DFT results

Calculations on the (110) surface plane of TaW3 [Fm-3m] (6.7 Å thin film) with DFT (PBEsol) yield a workfunction of 4.92 eV.

Calculations on the (100) surface plane of Al5N3As2 [I-4m2] (7.1 Å thin film) with vdW-DF yield an E_vac − E_CBM of 3.77 eV.

With DFT (PBEsol), we obtain for the (100) surface plane of Pt2GaSb [Pmn21] (3.8 Å thin film) a workfunction of 4.41 eV.

With MACE-MPA-0 (machine-learned potential), we obtain for CsRbCl2 [P4/mmm] a cell volume per atom of 34.7 Å3/atom.

Calculations on a sheet of PdPtBr4 with DFT (LDA) (remark: doubtful) yield an E_vac − E_VBM of 6.15 eV.

Calculations on substitutional Zn on the Ga site in GaAl2N3 [P63mc] (1-in-8 replacement) with RPBE+D3 (remark: doubtful: it includes the strain energy of another functional's geometry) yield a substitution energy of 2.04 eV.

With DFT (r2SCAN), we obtain for Sb substituting for Se (next to 3 Nb) in NbWS2Se2 [P3m1] (25% Sb) an electronic density of states near the Fermi level (within about 0.4 eV) of 0.312 states/eV per atom.

Calculations on the (100) surface plane of HInO2 [Pmn21] (9.8 Å thin film) with DFT (LDA) yield a calculated direct band gap of 1.875 eV. Experimentally, HInO2 (Pmn21) has an optical gap of 3.7 eV (at an unstated temperature, by diffuse reflectance, on a powder).